{"formula": "AlB₁₅Se₁₆", "sg": "No. 8", "xc": "DD-RSH-CAM with spin-orbit coupling", "calculated band gap [eV]": 2.9}
{"formula": "barium tungsten oxide", "sg": "No. 14", "xc": "r²SCAN", "calculated band gap [eV]": 4.1}
{"formula": "Ga₂Al₂GeO₈", "sg": "No. 12", "xc": "HSE06", "calculated band gap [eV]": 4.9}
{"formula": "magnesium metagermanate", "sg": "No. 61", "expt.": "optical gap = 5.68 eV (polycrystal, 295 K, diffuse reflectance)", "xc": "HSE06", "calculated band gap [eV]": 5.0}
{"formula": "Y3GaO6", "sg": "Cmc21", "expt.": "band gap = 5.49 eV (powder, UV-visible absorption)", "xc": "DD-RSH-CAM with spin-orbit coupling", "calculated band gap [eV]": 6.8}
{"formula": "InSiS3", "sg": "P-31m", "xc": "r2SCAN+rVV10", "calculated band gap [eV]": 1.6}
{"formula": "lead diphosphate", "sg": "No. 2", "xc": "HSE06", "calculated band gap [eV]": 4.9}
{"formula": "CuHgTe₂", "sg": "No. 122", "xc": "r²SCAN", "calculated band gap [eV]": 0.0}
{"formula": "PdPt₈Sn₇S₈", "sg": "No. 1", "xc": "HSE06", "calculated band gap [eV]": 0.1}
{"formula": "Er5P4Se", "sg": "Immm", "xc": "r²SCAN", "remark": "4f levels left out", "calculated band gap [eV]": 0.0}
{"formula": "Cs₂SnAs₂", "sg": "No. 72", "xc": "HSE06", "calculated band gap [eV]": 1.7}
{"formula": "Cs₂Bi₄Se₇", "sg": "No. 11", "xc": "HSE06", "calculated band gap [eV]": 1.2}